First-principles data

Calculations on CaHgC4N4S4 (space group I-4) with optB88-vdW yield a hole conductivity effective mass (directional harmonic mean) of 7.346 m0.

Calculations on PtWS3Se (space group Cm) with TM (remark: doubtful: it includes the strain energy of another functional's geometry) yield a formation energy of -0.3 eV atom⁻¹.

Calculations on yttrium pyrogermanate (space group C2/m) (ε_biax = +1% in the (001) plane) with GGA-PBEsol yield a volume of 14 A^3/atom. Experimentally, unstrained Y2Ge2O7 (P41212) has a volume of 13.02 Å³/atom (diffraction).

With HSE12, we obtain for RbPBr6 (space group C2/m) a conduction-band effective mass of 0.70 m0.

Calculations on Pb4SSe2Te (space group Pmm2) with PET-OMat-S (machine-learned potential) yield a volume of 31 A^3/atom.

Calculations on FeAsTe (space group P21/c) (-1% [010] uniaxial strain) with HISS yield a volume of 18 A^3/atom.

With LDA, we obtain for TiRuNiAl (space group F-43m) a volume of 13 A^3/atom.

With PET-MAD-S 1.6 (machine-learned potential), we obtain for Al2Cu2Pd2TiTa (space group P-4m2) (remark: without LO-TO splitting) an ω_max(Γ) of 315 cm⁻¹.

With MACE-MPA-0 (machine-learned potential), we obtain for AlZnRh2 (space group Fm-3m) (remark: without LO-TO splitting) an ω_max(Γ) of 280 cm⁻¹.

Calculations on TiNbRu3Ga (space group Amm2) (-3% uniaxial strain along [001]) with rev-vdW-DF2 yield a density of states within about 0.2 eV of the Fermi energy of 0.227 states/eV per atom.

With PET-OMat-S (machine-learned potential), we obtain for GaCu7 (space group Fm-3m) a volume of 12 A^3/atom.

Calculations on Rh3NbGe2 (space group P4/mmm) with GGA-PBEsol yield a volume of 14 A^3/atom.